GW (G₀W₀@r2SCAN) gives β-Al2TiO5 (Cmcm) a calculated band gap of 5.73 eV. QSGW gives orthorhombic PdS$_{2}$ a calculated band gap of 1.03 eV. Measurements on PdS2 (Pbca) find a band gap of 0.8 eV (powder, upper end of quoted experimental range 0.7-0.8 eV). DFT-HSE06 gives Mo$_{2}$ScCsO$_{8}$ (P$\bar{3}$m1) a calculated band gap of 5.21 eV. DFT-r2SCAN predicts that Ag$_{2}$KSbS$_{4}$ (I222) (no spin) has a calculated band gap of 0.71 eV. DFT-r2SCAN predicts that Ni3Ti-type Pt$_{3}$Ti has a calculated band gap of 0.00 eV. r2SCAN+rVV10 gives V$_{2}$Si$_{2}$O$_{7}$ (Fd$\bar{3}$m) a calculated band gap of 1.54 eV. DD-RSH-CAM with spin-orbit coupling predicts that SnAg$_{2}$BaS$_{4}$ (I222) has a calculated band gap of 1.93 eV. Experimentally, SnAg2BaS4 (I222) has a band gap of 1.88 eV (orthorhombic, single crystal). DFT-HSE06 predicts that CdMgSi$_{2}$As$_{4}$ (I$\bar{4}$) has a calculated band gap of 1.88 eV.